DFT results

Crystal	Symmetry	System	experiment	Functional	Remark	Result
GeSi3C3	R3m	-	-	MS-B86bl	-	D(E) averaged from about 0.4 eV below to about 0.4 eV above EF 0.169 states/eV per atom
carbon ditelluride (CTe2)	Ibam	pressure: 6 GPa	-	r2SCAN+D3(BJ)	-	volumetric mass density 6.925 g/cm3; mean nearest-neighbor separation 2.168 angstrom; mean radius of the first coordination shell around the tellurium site 2.168 angstrom
VPdPt	Fmm2	-	-	HSE06	doubtful: it includes the strain energy of another functional's geometry	E − E(Pmmm ordering) -7.830 meV atom⁻¹
MgTiTe2	P63/mmc	lattice parameters set to MgZrTe2 values	-	PET-OMat-S (machine-learned potential)	-	B0 43 GPa
Nb4Ir3Rh	Pmmm	-	-	HSE06	-	E_f -0.63 eV per atom
Cs2InBiI6	Fm-3m	+3% biaxial strain in the (111) plane, other dimensions held	-	HSE06	-	calculated E_gap 1.33 eV
C7H8O2Te	P-1	+0.75% [010] uniaxial strain	-	HSEsol	-	calculated minimum direct band gap 2.979 eV
PrMo2Si2C	P4/mmm	-1.5% equibiaxial strain in (001)	unstrained PrMo2Si2C (P4/mmm): volume = 16.01 Å³/atom (295 K, diffraction)	r2SCAN+rVV10	-	V/N 15.8 Å³ per atom
MnNi6Ga	P-6m2	-	-	r²SCAN	-	D(E) averaged from about 0.2 eV below to about 0.2 eV above EF 0.770 states/eV per atom; spin polarisation of the electronic states near the Fermi level -50.13 %; highest spin magnetic moment among all atomic sites 3.688 Bohr magnetons
Cu9In2Ge	I4/mmm	I4/mmm order with 56% unlike pairs	-	r²SCAN	-	E_f 0.03 eV per atom
AgCu2GaTe4	Amm2	-	-	PET-OMat-S (machine-learned potential)	-	E − E(I-42m ordering) 5.488 meV atom⁻¹
Cd7BeS6Se2	P3m1	+1% biaxial strain in the (11-20) plane	-	GGA-PBEsol	-	electron band mass 0.12 mₑ